DFT results

Crystal  Symmetry  System  Theory  Average volume per atom [Å^3/atom]  lab value
Y2SiO5  Pnma, No. 62  -  r²SCAN  14.9  Y2SiO5 (C2/c): volume = 13.83 Å³/atom (diffraction)
C9H8ClNO3  P-1, No. 2  -  PET-MAD-S 1.6+D3(BJ) (machine-learned potential)  10.6  volume = 10.76 Å³/atom (120 K, diffraction)
BaV3O8  C2/m, No. 12  -1% biaxial strain in the (001) plane  PBEsol  14.8  -
Sr2Ni6Sn  C2/m, No. 12  -0.5% uniaxial strain along [100]  SevenNet-l3i5 (machine-learned potential)  16.9  -